| crystal | space group | method | V/N [Å^3/atom] | measured |
|---|---|---|---|---|
| VWNi₄ | Pmmm | r²SCAN | 11.6 | - |
| MgNiRhIn | F-43m | r²SCAN | 15.0 | - |
| Na₂Pd₃Si₅ | Ibam | r²SCAN | 16.8 | - |
| Sr₅NbN₅ | Pbcm | HSE | 19.3 | volume 19.22 Å³/atom (diffraction) |
| MnFe₅Zr₂F₂₅ | Pmm2 | r²SCAN | 15.6 | - |
| CsMnHfSbTe₂ | Cmcm | r2SCAN+rVV10 | 32.6 | - |
| Y₂Cr₂C₃ | C2/m | GGA-PBE | 13.5 | - |
| C40 HfSn₂ | - | r²SCAN | 22.3 | - |
| LiSiO(OH)₃ | P1 | r2SCAN+rVV10 | 9.1 | - |
| NaAg2TaO4 | C2/c | GGA-PBE | 14.9 | - |
| NaCl-type protactinium monocarbide | - | r²SCAN | 16.4 | - |
| Cs₂Rb₂BeP₂ | R3̄m | r2SCAN+rVV10 | 37.5 | - |